When hafnium germanate [Cmmm] is calculated with WC, the lowest q = 0 optical phonon frequency ν$_{opt}$ (minus sign if imaginary) is 115.8 cm^-1.
When silver aluminium oxide [R3m] (at 4.5 GPa) is calculated with DFT (r2SCAN), the effective mass of electrons is 0.36 m₀.
We ran PBE+D3(BJ) on Rb$_5$PCl$_2$ [P4/mmm] and found that its mean atomic volume is 45.5 Å^3/atom.
When Au$_3$CuSn$_4$ [P-3m1] is calculated with PET-OMat-S (machine-learned potential), the mean atomic volume is 22.7 Å^3/atom.
We ran PW91 on BiGa$_4$AlN$_6$ [P3m1] (remark: doubtful) and found that its electronic density of states near the Fermi level (within about 0.4 eV) is 0.198 states/eV per atom.
We ran PET-OMat-S (machine-learned potential) on a 2D sheet of niobium(IV) sulfide (in-plane ε$_{xx}$ = ε$_{yy}$ = +2%) and found that its strain energy per atom is 10.50 meV/atom and its average in-plane stress (tensile positive) is 2.454 N/m.
When CuInHf2O6 [P4/mmm] is calculated with LDA+U (remark: doubtful), the electronic density of states near the Fermi level (within about 0.2 eV) is 0.196 states/eV per atom.
When MgCu2-type ScNi$_2$ (strained +3.6% in shear between [110] and [001]) is calculated with DFT (PBEsol), the computed energy gap is 0.00 eV.
We ran HSE06@PBE on PbFCl-type lanthanum oxide iodide and found that its computed E$_g$ (direct) is 5.406 eV. In the lab, it shows an optical gap of 4.82 eV (powder, diffuse reflectance edge).
When hafnium zirconate [P-4m2] (at 9 GPa) is calculated with DFT (PBEsol), the lowest q = 0 optical phonon frequency ν$_{opt}$ (minus sign if imaginary) is 126.8 cm^-1.
When Sr$_2$BiNbO$_6$ [Amm2] is calculated with HSE06@PBE, the computed energy gap is 4.48 eV.
When HfWO4 [P-4m2] (on the lattice of HfZrO4) is calculated with LAK, the electronic density of states near the Fermi level (within about 0.2 eV) is 0.664 states/eV per atom.
When vacancy-ordered double perovskite cesium hexachlorotungstate(IV) is calculated with DFT (PBEsol), the a is 10.12 angstrom, the theoretical density is 4.250 g/cc and the average nearest-neighbour interatomic distance is 2.635 angstrom. Experiment gives Cs2WCl6 (Fm-3m) a = 10.245 Å (293 K, diffraction).
When TaBSi$_2$ [P3m1] (lattice parameters set to TaBGe$_2$ values) is calculated with DFT (r2SCAN), the average nearest-neighbour interatomic distance is 2.222 angstrom and the mean distance between the Si site and its first-shell neighbors is 2.443 angstrom.
When HfZrSi$_2$Se$_8$ [I-4m2] is calculated with MACE-MPA-0 (machine-learned potential), the elastic tensor component C$_{44}$ is 20.73 GPa, the Poisson's ratio (Voigt–Reuss–Hill average) is 0.316, the polycrystalline longitudinal sound velocity is 3.899 km/s, the polycrystalline shear wave velocity is 2.022 km/s and the Debye characteristic temperature from elastic data is 227.3 K.
When wurtzite cadmium monosulfide [P6$_3$mc] (biaxial ε$_∥$ = +1.5%, (0001) plane) is calculated with hybrid DFT (HSE06), the computed energy gap is 2.09 eV. As measured, unstrained CdS (hexagonal (wurtzite), P63mc) has a band gap of 2.44 eV (powder, UV-Vis diffuse reflectance).